Computed values

Crystal, Space group, System, Functional, Result, experiment
Cu2Ga2TeSe3, C2, -, DD-r2SCANH with spin-orbit coupling, calculated band gap 1.1 eV, -
CaMgPb, Pnma, (210) surface, r2SCAN+rVV10, surface energy 0.8 J/m², -
Cu2HfGa, "Fm-3m, cubic", -, "r2SCAN, from the Fermi surface", mean plasma frequency 5.98 eV, -
Li2ZnSnSe4, Pc, -, HSE, calculated least direct gap 2.58 eV; calculated band gap with spin-orbit coupling 2.46 eV, "band gap = 2.0 eV (powder, diffuse reflectance), band gap = 1.87 eV (monoclinic)"
YW15Rh48, Fmm2, -, r²SCAN, net moment 0.0 μB per atom, -
Co4In13, C2/m, (001) surface, RPBE, adsorption energy of N by RPBE 0.17 eV, -
KGe3As3, Pbam, -, r2SCAN+rVV10, energy of formation -0.3 eV per atom, -
Sc2AlHf2N3, "P63/mmc, hexagonal", -, r²SCAN, volume 14 Å³ per atom, -
palmierite-type Ba3Nb2O8, R-3m, -, a fit to the RPA's screening (on r2SCAN's bands), inverse range of the screening 1.36 Å⁻¹, -
Mg4Ag3Al, "Im-3m, cubic", -, r²SCAN, volume 18 Å³ per atom, -
BiGeTe3, "P-31m, trigonal", -, r²SCAN, shear modulus 9 GPa; Young's modulus 23 GPa, -
Ti8CN7, "Fm-3m, cubic", Hf as a dilute alloying solute, r²SCAN, heat of solution of Hf -1.99 eV; heat of solution of Hf at saturation 0.32 eV; change of volume by one atom of Hf 5.0 Å³, -
MoN2, "Fd-3m, cubic", -, r²SCAN, density 2.71 g/cm³; energy above competing phases 326 meV/atom; cohesive energy 5.18 eV/atom, -
ScZrN2, "R-3m, rhombohedral", -, r2SCAN+rVV10, volume 12 Å³ per atom, -
(100) Si2BP surface, "I212121, orthorhombic", -, r²SCAN, surface energy 1.6 J/m², -
YGaGe, P63/mmc, -, r²SCAN, net moment 0.0 μB per atom, -